How well do first-principles methods describe C4H10BClN2O (P-1)?

Volume
- calculated, r²SCAN+rVV10: 9.46 Å³/atom
- lab: 10.04 Å³/atom (173 K, diffraction)